optB88-vdW run on HfCuSn [#186] finished: density of electronic states g(E) within roughly 0.2 eV on either side of the Fermi level = 0.383 states/eV per atom
PBEsol run on In4GaP2As3 [#160] finished: bulk modulus B_0 = 62 GPa
HISS+SOC run on SrCa4CdSe6 [#12] finished: calculated smallest valence-to-conduction band gap at the same k-point = 3.245 eV
PBEsol run on anatase-type TaNO, biaxially strained by -3% in the (001) plane finished: lowest zone-centre optic mode frequency (negative when imaginary) = 114.1 cm-1
r2SCAN run on CoAs2 [P21/c] finished: cell parameter a = 5.886 Å, length of lattice vector b = 5.844 Å, lattice parameter c = 5.935 Å, ρ = 7.548 g cm⁻³, average distance from each atom to its closest neighbor = 2.325 Å, conventional-cell β = 115.9 degrees; vs experiment: a = 5.911, b = 5.868, c = 5.959 Å (powder, on the paper's own axes), density = 7.479 g/cm³ (monoclinic, 300 K)
r2SCAN run on MgHgSn2As3P [#1], biaxially strained by +1.5% in the (001) plane finished: cell volume per atom = 27.6 Å^3/atom
LDA run on Ti5Ga [Cmmm], +3% uniaxial strain along [001] finished: calculated band-gap energy = 0.00 eV
HSE06 run on BaCuZnAl [#160] finished: calculated band-gap energy = 0.00 eV